formula & space group & system & theory & remark & result & observed \\
\hline
orthorhombic Sc$_2$SnTe$_4$ & Cmmm, #65 & - & DFT (PBEsol) & - & bulk modulus 47 GPa & - \\
MnAu2Ga & Fm-3m & +1.2% uniaxial strain along [110] & WC & - & net moment 1.0 μB per atom & - \\
trigonal TiSnTaSe$_6$ & P3m1, #156 & +2% (10-10) biaxial strain & r2SCAN+D3(BJ) & - & volume 24 Å³ per atom & - \\
trigonal KNaCu$_2$Se$_2$ & P-3m1, #164 & - & DFT (PBEsol) & without LO-TO splitting & top optical phonon 207 cm⁻¹ & - \\
rhombohedral Ag$_2$Li$_2$SrP$_2$ & R-3m, #166 & - & revTPSS & - & calculated smallest direct gap 0.542 eV & - \\
γ''-NbNi$_3$ & - & +1% uniaxial deformation along [001] & r2SCAN meta-GGA & - & volume 12 Å³ per atom & unstrained NbNi3 (I4/mmm): volume = 12.14 Å³/atom (diffraction) \\
Ca2ZnNi2 & Immm & +1.6% biaxial strain in the (100) plane & HSEsol & - & calculated band gap 0.0 eV & - \\
tetragonal Ag$_2$NiAl$_3$ & P4/mmm, #123 & - & HSE12s & - & density of states within about 0.2 eV of the Fermi level 0.246 states/eV per atom; shear modulus (Hill average) 40.18 GPa; Young's modulus (Hill average) 106.7 GPa; elastic constant C11 182.9 GPa; elastic constant C12 71.19 GPa; elastic constant C13 82.35 GPa & - \\